compound	space group	system	lab value	method	theoretical energy band gap [eV]
Tl₂KCs₂F₅	No. 84	-	-	HSE06	4.8
RbFe2P2	I4/mmm	-	-	HSE06	0.0
MgB₂O₄ (magnesium metaborate)	No. 82	start: r²SCAN	-	GW (G0W0 from r2SCAN)	10.1
K2NaGaAs2	Ibam	start: r²SCAN	-	GW (G0W0 from r2SCAN)	1.9
CuRbTe₄	No. 19	-	-	r2SCAN+rVV10	0.5
TiO₂ (titania)	No. 227	-	TiO2 (phase not stated): band gap = 3.0 eV (298 K)	HSE06	5.0
Li₃As (trilithium arsenide)	No. 194	-	-	HSE06	1.2
LuAgS2	I41md	-	-	HSE06	1.9
MnK₂S₆	No. 148	-	-	r2SCAN	0.7
NiLaKO₃	No. 123	-	-	r2SCAN+U	0.0
AlTl₂KF₆	No. 225	-	-	HSE06	5.9
tau-Co₂₀Ti₃B₆	-	-	-	r2SCAN	0.0
Cs₂SiSb₂	No. 72	-	-	r2SCAN+rVV10	0.8
pyrite-type PtP2	Pa-3	-	-	PBE	1.0
SrYCo2O6	Cm	-	-	r2SCAN	0.2
U₃BaCs₄O₁₂	No. 204	-	-	HSE06	3.9
LiInS₂ (lithium indium sulfide)	No. 8	-	LiInS2 (Pna21): band gap = 3.56 eV (298 K)	r2SCAN	1.9
Ni₄Ti₃Ca₃Si₄	No. 164	-	-	PBE	0.0
RhMgAgBr₆	No. 43	-	-	HSE06	2.4
MnNaSb	No. 129	-	-	HSE06	1.3
MnFe₂O₄ (Mn ferrite)	No. 160	-	MnFe2O4 (Fd-3m): optical gap = 1.5 eV (nanostructure, 6 nm, diffuse reflectance)	HSE06	1.4
K₂BrCl	No. 36	-	-	HSEsol	5.7
CsNa3Th2F12	P3	-	-	TASK	8.0
IrNaGe	No. 121	-	-	r2SCAN	0.0
BeSiF₆	No. 225	start: r²SCAN	-	GW (G0W0 from r2SCAN)	13.7
Na₂N₃F	No. 12	-	-	HSE06	5.6
RhTeCl	No. 194	-	RhTeCl (Cm): band gap = 0.7 eV (295 K, transmission EELS onset)	HSE06	1.5
OsTlO₄	No. 88	-	-	r2SCAN	0.0
Fe(OH)Br	C2/m	-	-	r2SCAN+U+rVV10	3.3
Sr2Ag2ZrS5	C2/m	-	-	DD-r2SCANH with spin-orbit coupling	1.4
PdNa₂O₂	No. 12	spin-unpolarized	-	r2SCAN+rVV10	1.6
MgZrF6	P42/mcm	-	-	HSE06	8.5